First-principles data

With DFT (LDA), we obtain for In2SiGeO6 (space group P31m) an electron band mass of 0.29 m_0.
Calculations on CsRbSn2O3 (space group R-3m) (under 1.5 GPa pressure) with DFT-r2SCAN (remark: doubtful: two programs disagree under PBEsol) yield an orientationally averaged refractive index in the long-wavelength limit of 2.133.
With DFT-r2SCAN, we obtain for ZrAgPdAl (space group F-43m) a crystallographic density D_x of 8.023 g/cc, a mean nearest-neighbour distance of 2.817 Å, a lattice parameter a of 6.505 Å and a ⟨d_NN⟩ (Ag site, 12-fold coordination) of 2.962 Å.
Calculations on Na2TlAsSe4 (space group I-42m) with r2SCAN-L yield an electron band mass of 2.63 m_0.
With HSE06+D3, we obtain for antimonselite (Sb2Se3) (-1% biaxial strain parallel to (100)) a theoretical E_gap of 1.39 eV. In experiments on unstrained Sb2Se3 (Pnma), the band gap is 1.16 eV (indirect, optical absorption threshold).
With DFT-PBEsol, we obtain for KSbS2 (space group C2/c) a theoretical E_gap of 1.36 eV. Experiment gives KSbS2 (C2/c) a band gap of 1.67 eV (polycrystal, 300 K, database entry flagged as not calculated).
With r2SCAN+rVV10, we obtain for NbFeCoSi (space group F-43m) a DOS near E_F (about ±0.2 eV) of 0.221 states/eV per atom, an average Fermi velocity of 2.792 10⁵ m/s, a spin polarization around the Fermi energy of 96.58 % and a largest atomic spin magnetic moment of 1.251 Bohr magnetons.
With PET-MAD-S 1.6 (machine-learned potential), we obtain for Ge4RuP4 (space group P1) (-3% biaxial strain parallel to (001)) (remark: without LO-TO splitting) an ω_max(Γ) of 400 cm⁻¹.
Calculations on TaRhPb (space group F-43m) with DFT-PBEsol yield a frequency of the lowest Γ-point optical mode (negative values denote imaginary frequencies) of 139.1 cm⁻¹, an average high-frequency dielectric constant of 21.89, an orientationally averaged refractive index in the long-wavelength limit of 4.679 and a signed birefringence (n_ε − n_ω) of 0.000.
With DFT-HSE06, we obtain for Hg2SnSiAs4 (space group I-42m) a formation energy from the elements of -0.03 eV per atom.
Calculations on KRbPdO2 (space group C2/m) with DFT-r2SCAN yield an average high-frequency dielectric constant of 4.134 and an orientationally averaged refractive index in the long-wavelength limit of 2.033.
Calculations on Ta6Mn4CoPd (space group I4/mmm) with DFT-r2SCAN yield a formation energy from the elements of -0.09 eV per atom.
Calculations on ordered Ba2Se0.5S2.5 (space group Cm) with DFT-HSE06 yield a theoretical minimum direct band gap of 2.922 eV.
Calculations on YMn2Si2 (space group I4/mmm) with DFT-r2SCAN (remark: doubtful; without LO-TO splitting) yield an ω_max(Γ) of 370 cm⁻¹.
With DFT-HSE06, we obtain for Sr3MgAg2 (space group P4/mmm) a theoretical E_gap of 0.00 eV.
With DFT-PBEsol, we obtain for Hg5SeTe4 (space group I-4m2) (remark: without LO-TO splitting) an ω_max(Γ) of 148 cm⁻¹.